DFT results

According to HSE06@PBE, yttrium niobate (YNbO<sub>4</sub>) (P2<sub>1</sub>) has a calculated smallest direct gap of 4.872 eV. As measured, YNbO4 (C2/c) has an optical gap of 4.4 eV (at an unstated temperature, from Tauc plots of transmittance, on a single crystal).
According to SevenNet-l3i5 (machine-learned potential), Al<sub>2</sub>PAs (P3m1) (-1.6% [0001] uniaxial strain) has an energy relative to the unstrained cell of 2.116 meV/atom and a uniaxial stress, positive in tension of -1.922 GPa.
According to PBE, OsTaLi<sub>2</sub>O<sub>6</sub> (R3) ((0001) in-plane biaxial strain of -1.2%) has a strain normal to the (0001) plane of 0.965 %.
At the r²SCAN level, TiW<sub>2</sub>HfO<sub>8</sub> (Cmmm) shows a volume of 11.4 Å³/atom.
According to rigid-ion Morse (force field), zinc metastannate (ZnSnO<sub>3</sub>) (Pnma) has an energy relative to the R3c structure of 57.13 meV/atom.
At the PBEsol level, CuAu-ordered Ga<sub>2</sub>SbAs (P-4m2) (at the lattice parameters of Al<sub>2</sub>SbAs) shows a mean distance to the nearest neighbour of 2.538 Å and a mean distance from the Ga site to its 4 nearest neighbours of 2.567 Å.
According to PBE+D3(BJ), Be<sub>2</sub>PI (P3m1) (remark: without LO-TO splitting) has a highest zone-center phonon of 687 cm-1.
At the rVV10 level, Al<sub>2</sub>NCl (P3m1) (P = 2 GPa) (remark: doubtful) shows a density of states within about 0.4 eV of the Fermi level of 0.146 states/eV per atom.
At the LDA level, BiInZr<sub>2</sub>Te<sub>2</sub> (P-4m2) (remark: doubtful) shows a density of states within about 0.2 eV of the Fermi level of 0.242 states/eV per atom.
At the GFN1-xTB (tight binding) level, InGa<sub>5</sub>As<sub>6</sub> (P3m1) (remark: without LO-TO splitting) shows a highest zone-center phonon of 256 cm-1.
At the PBE level, AlYLa<sub>2</sub>O<sub>6</sub> (P4/mmm) (remark: without LO-TO splitting) shows a highest zone-center phonon of 809 cm-1.
According to PBEsol, V<sub>2</sub>Ni (Fm-3m) has a lowest optical phonon at the zone centre (negative if imaginary) of 228.8 cm⁻¹.
At the LDA level, Pb<sub>7</sub>SSe<sub>3</sub>Te<sub>3</sub> (Cm) (shear strain of +1.5% between the [100] and [010] directions) (remark: doubtful: the cells may differ in a second way, such as a distortion that only some of them made, so their differences needn't come from the stated change) shows an energy relative to the unstrained cell of -1.348 meV/atom and a shear stress of 0.215 GPa.
At the PBEsol level, AuPd<sub>2</sub>AgGe<sub>2</sub> (P3m1) (at the lattice parameters of AgPd<sub>2</sub>AuSn<sub>2</sub>) shows a mean distance to the nearest neighbour of 2.689 Å and a mean distance from the Ge site to its 14 nearest neighbours of 3.035 Å.
According to PBEsol, Ti<sub>2</sub>ZrPb<sub>3</sub>O<sub>9</sub> (Cmm2) has a formation energy of -2.47 eV/atom.
At the rev-vdW-DF2 level, Cl2NbP2W (#187) (on the lattice of WCrP2Cl2) shows a mean distance to the nearest neighbour of 2.538 Å and a mean distance from the Nb site to its 6 nearest neighbours of 2.565 Å.